First-principles data

When MnZnC2O6 (space group R-3) is calculated with DFT (PBEsol), the lowest optical-branch frequency at the BZ center (negative for an imaginary mode) is 149.0 1/cm. When ordered Ge0.5Si0.5O2 (space group Pmn21, No. 31) (shear strain of +4.5% between the [001] and [100] directions) is calculated with CHGNet 0.3.0 (machine-learned potential), the lowest optical-branch frequency at the BZ center (negative for an imaginary mode) is 158.4 1/cm. When ordered CdSe0.5Te0.5 (space group P-4m2, No. 115) (+3% (001) biaxial strain) is calculated with optB88-vdW, the lowest optical-branch frequency at the BZ center (negative for an imaginary mode) is 31.30 1/cm. We ran MACE-MPA-0 (machine-learned potential) on titanium orthosilicate (TiSiO4) (space group P321, No. 150) and found that its lowest optical-branch frequency at the BZ center (negative for an imaginary mode) is -49.20 1/cm. When LiNbO3-type magnesium metasilicate (-2.4% (0001) biaxial strain) is calculated with DFT (PBE), the lowest optical-branch frequency at the BZ center (negative for an imaginary mode) is 290.5 1/cm, the average ε∞ is 3.302, the directionally averaged long-wavelength refractive index is 1.817 and the refractive index difference ne − no is 0.033. Experimentally, unstrained MgSiO3 (Pbca) has an electronic permittivity of 2.66 (along c, 60 K, polarised infrared reflectance). Experimentally, unstrained MgSiO3 (clinoenstatite) has a refractive index of 1.654 (at 589 nm, single listed index). Experimentally, unstrained MgSiO3 (enstatite, Pbca) has a size of the birefringence of 0.009 (single crystal, at 589 nm, natural gem mineral). We ran PET-OMAD-S+D3(BJ) (machine-learned potential) on ordered In0.5Ga0.5N (space group P-4m2, No. 115) and found that its lowest optical-branch frequency at the BZ center (negative for an imaginary mode) is 139.1 1/cm. When Al2PCl2Br (space group P2/m, No. 10) is calculated with PBE+D3(BJ), the lowest optical-branch frequency at the BZ center (negative for an imaginary mode) is 16.85 1/cm. When zirconium chloride (ZrCl4) (space group C2/c, No. 15) (with the lattice vectors of TiCl4) is calculated with PBE+D3(BJ), the lowest optical-branch frequency at the BZ center (negative for an imaginary mode) is 65.28 1/cm, the average ε∞ is 3.737 and the directionally averaged long-wavelength refractive index is 1.933. We ran PET-MAD-S 1.6+D3(BJ) (machine-learned potential) on 1T-hafnium(IV) selenide (space group P-3m1, No. 164) (under biaxial strain of -3% in the (0001) plane, other dimensions fixed) and found that its lowest optical-branch frequency at the BZ center (negative for an imaginary mode) is 114.0 1/cm. We ran MACE-MPA-0 (machine-learned potential) on PbAl2SnO6 (space group R32) and found that its lowest optical-branch frequency at the BZ center (negative for an imaginary mode) is -206.0 1/cm. When ordered Ga0.5Sc0.5N (space group R-3m, No. 166) is calculated with DFT (PBEsol), the lowest optical-branch frequency at the BZ center (negative for an imaginary mode) is 135.4 1/cm. When KCuTiN2 (space group P-4m2, No. 115) (-0.5% (001) biaxial strain) is calculated with DFT-LDA, the lowest optical-branch frequency at the BZ center (negative for an imaginary mode) is 102.3 1/cm.